Calculated properties

formula & space group & system & theory & ionization potential [eV] & experiment \\
\hline
anosovite-type N$_{5}$Ta$_{3}$ & - & (001) face, 15.4-Å-thick slab & HSE06@PBE & 5.38 & N5Ta3 (orthorhombic, Cmcm): ionisation energy = 6.2 eV (nanostructure, UPS) \\
ordered In$_{0.4}$Ga$_{0.2}$Al$_{0.4}$As & R3m, No. 160 & (11-20) face, 8.3-Å-thick slab & r2SCAN+rVV10 & 5.39 & - \\
AlN & F-43m, No. 216 & (110) face, 6.2-Å-thick slab & PBE & 5.77 & AlN (P63mc): ionisation energy = 9.5 eV (air-exposed epitaxial film, unchanged after sputter and anneal, synchrotron ARUPS) \\
ordered In$_{0.5}$Ga$_{0.5}$P & P3m1, No. 156 & (11-20) face, 4.0-Å-thick slab & PBEsol & 5.69 & - \\